crystal, space group, case, measured, theory, remark, result
Ga₇As₄Sb₃, R3m, P = 4 GPa, -, GGA-PBEsol, -, atomic volume 24 A^3/atom
Ti3Au, P4/mmm, +2% biaxial strain in the (001) plane, -, BEEF-vdW, without LO-TO splitting, maximum zone-center phonon frequency (no LO-TO splitting) 291 1/cm
BiAuSrBa, F4̄3m, -, -, r2SCAN meta-GGA, -, ΔEf -1.0 eV per atom
Ga₂Al₃PAs₄, Imm2, -, -, PET-OMAD-S (machine-learned potential), -, atomic volume 22 A^3/atom
NiCoRh₂, C2/m, -, -, r2SCAN meta-GGA, -, total magnetic moment per atom 1.1 Bohr magnetons per atom
beta-TeO₃, -, (112̄0)-plane biaxial strain: -4.5%, unstrained TeO3 (R-3c): volume 11.27 Å³/atom (diffraction), r2SCAN meta-GGA, -, atomic volume 11 A^3/atom
ilmenite-type TiMgO₃, -, uniaxial strain ε = -3.6% along [11̄00], "unstrained TiMgO3 (R-3): highest zone-centre phonon 714 cm⁻¹ (powder, 293 K, Raman spectroscopy)", GGA-PBEsol, without LO-TO splitting, maximum zone-center phonon frequency (no LO-TO splitting) 718 1/cm
Sc2S3, C2/c, -, Sc2S3 (Fddd): density 2.897 g/cm³ (directly measured density), r2SCAN meta-GGA, -, "lattice parameter a 6.488 Å; lattice parameter b 10.98 Å; cell parameter along the c axis 6.367 Å; crystal density 2.899 g/cc; mean NN distance 2.544 Å; ∠(a, c) of the conventional cell 109.9 deg"
AlGaN₂, R3m, -, -, TM, -, ΔEf -1.0 eV per atom
AgCuAl2S4, I-42m, -, -, r2SCAN+D3(BJ), -, calculated bandgap 1.9 eV
CdI2-type SiS2, P-3m1, -0.5% uniaxial strain along [11-20], unstrained SiS2 (I-42d): volume 21.34 Å³/atom (diffraction), rev-vdW-DF2, -, atomic volume 18 A^3/atom
AlKSeTe, I2₁2₁2₁, -, -, r2SCAN meta-GGA, -, lattice parameter a 7.302 Å; lattice parameter b 7.628 Å; cell parameter along the c axis 9.394 Å; crystal density 3.461 g/cc; mean NN distance 2.688 Å; shortest Te–X distance (X in the first shell) 2.622 Å
Cu2ScAlO4, R-3m, 1 + 1 superlattice, -, PET-MAD-S 1.6 (machine-learned potential), -, atomic volume 11 A^3/atom
Ag₅Ti, P6̄2m, -, -, GGA-PBEsol, -, electron-phonon resistivity at 300 K 24 μΩ cm
Ti₃TaSi₂Ge₂, Pm, -, -, SevenNet-0 (machine-learned potential), -, G_VRH 46.91 GPa; isotropic Young's modulus in the Voigt–Reuss–Hill (VRH) scheme 124.8 GPa; Poisson's ratio from the Hill-averaged bulk and shear moduli 0.330; vL (polycrystal) 5.127 km/s; polycrystalline transverse sound velocity 2.585 km/s; elastic Debye temperature θD 345.7 K
FeB, Cmcm, +2.25% shear deformation between [100] and [001], "unstrained FeB (Pnma): ordered moment 1.1 μB (for Fe, 4 K, magnetisation)", r2SCAN meta-GGA, -, density of states N(E) averaged over approximately EF ± 0.2 eV 0.470 states/eV per atom; Fermi-surface average of vF 3.865 10⁵ m/s; spin polarisation near the Fermi level -48.57 %; largest on-site spin moment 2.046 μ_B; elastic strain energy 2.699 meV/atom; shear stress σs 4.724 GPa
AlSiP, P3m1, uniaxial strain ε = -1.5% along [0001], -, PBEsol on HSE06 bands with spin–orbit coupling, -, "orientation-averaged electron mobility at 300 K 531.8 cm² V⁻¹ s⁻¹; electron mobility along the stress direction at 300 K 443.8 cm² V⁻¹ s⁻¹; mean electron mobility transverse to the applied stress at 300 K 575.8 cm² V⁻¹ s⁻¹; directionally averaged hole mobility at 300 K 185.6 cm² V⁻¹ s⁻¹; μh along the stress axis at 300 K 322.1 cm² V⁻¹ s⁻¹; mean transverse hole mobility μh (⊥ loading axis, T = 300 K) 117.4 cm² V⁻¹ s⁻¹"
PtSb₂, Fm3̄m, -, -, HSE06 hybrid DFT, doubtful, Fermi-surface average of vF 7.376 10⁵ m/s
zircon VScO₄, -, -, "optical gap 3.49 eV (77 K, lowest band of the luminescence excitation spectrum)", r2SCAN0, -, calculated bandgap 5.3 eV
Zr2PdAl3, R-3m, +3% uniaxial strain along [1-100], -, r2SCAN meta-GGA, -, frequency of the lowest Γ-point optical mode (negative values denote imaginary frequencies) 113.6 1/cm
InTaMg₂, P4/mmm, -, -, WC+SOC, -, calculated bandgap 0.0 eV
CuZnTiHf, P4mm, -, -, PET-OMat-S (machine-learned potential), -, G_VRH 40.50 GPa; isotropic Young's modulus in the Voigt–Reuss–Hill (VRH) scheme 108.2 GPa; elastic stiffness constant C11 159.6 GPa; elastic stiffness constant C12 71.27 GPa; elastic stiffness constant C13 104.1 GPa; elastic stiffness constant C33 114.3 GPa
ZnNiNa₂O₄, P2/m, uniaxial strain ε = +2.4% along [100], -, HISS, doubtful, calculated smallest valence-to-conduction band gap at the same k-point 1.965 eV
AgOsO₄, I4̄, -, -, N12-SX, -, total magnetic moment per atom 0.2 Bohr magnetons per atom
Cu3Ir, I4/mmm, -, -, HSE06 hybrid DFT, -, density of states N(E) averaged over approximately EF ± 0.2 eV 0.244 states/eV per atom; Fermi-surface average of vF 3.074 10⁵ m/s; G_VRH 55.94 GPa; isotropic Young's modulus in the Voigt–Reuss–Hill (VRH) scheme 152.4 GPa; elastic stiffness constant C11 215.2 GPa; elastic stiffness constant C12 172.9 GPa
FePtSi2, P4/mmm, -, -, r2SCAN meta-GGA, -, ΔEf -0.2 eV per atom
TaCo2In, Fm-3m, on the lattice of TaRu2In, -, r2SCAN+rVV10, -, total magnetic moment per atom 0.5 Bohr magnetons per atom
Al₄Ir₅Ge, P4/mmm, uniaxial strain ε = +1% along [110], -, HSE06 hybrid DFT, -, elastic strain energy 1.292 meV/atom; applied uniaxial stress (σ > 0 for tension) 2.973 GPa
ZnCa₃RbPAs₂, Pmm2, -, -, r2SCANh, -, calculated bandgap 0.9 eV
Zn₄CdS₃Se₂, R3m, -, -, r2SCAN meta-GGA, -, orientationally averaged effective hole mass (harmonic average) 0.480 m_e
YbOCl, R3̄m, P = 4 GPa, -, MS-B86bl, 4f levels left out, calculated bandgap 4.9 eV
HfS₃, P2₁/m, +1.8% shear deformation between [100] and [010], -, r2SCAN+rVV10, -, elastic strain energy 0.785 meV/atom; shear stress σs 0.686 GPa